First-principles data

ordered Al₀.₅Ga₀.₅P₀.₅As₀.₅ [Pm] by GGA-PBEsol → transverse speed of sound in a polycrystal 3.389 km/s, elastic Debye temperature 403.3 K
ordered In₂Si₁.₅Ge₀.₅O₇ [R3̄m] by GGA-PBE → transverse speed of sound in a polycrystal 3.709 km/s, elastic Debye temperature 571.3 K
V₂CdZnO₇ [C2] by GGA-PBEsol → transverse speed of sound in a polycrystal 2.290 km/s, elastic Debye temperature 328.3 K
Ca4Li5Al3 [P2/m] by SevenNet-0 (machine-learned potential) → transverse speed of sound in a polycrystal 2.786 km/s, elastic Debye temperature 319.9 K
beryllium aluminate [P2₁/m] by GGA-PBE → transverse speed of sound in a polycrystal 4.806 km/s, elastic Debye temperature 729.5 K [observed: BeAl2O4 (Pnma): transverse speed of sound = 6.56 km/s (single crystal, aggregate average of measured single-crystal elastic constants); BeAl2O4 (olivine, Pnma): Debye temperature = 1072.1 K (298 K, from elastic constants, ultrasonic pulse)]
LiNa₅Cl₄Br₂ [C2] by PET-MAD-S 1.6 (machine-learned potential) → transverse speed of sound in a polycrystal 2.386 km/s, elastic Debye temperature 279.4 K
PdIr [P4/mmm] by PW91 → transverse speed of sound in a polycrystal 2.507 km/s, elastic Debye temperature 340.7 K
AlB3P4 [P-43m] by GGA-PBEsol → transverse speed of sound in a polycrystal 6.064 km/s, elastic Debye temperature 833.4 K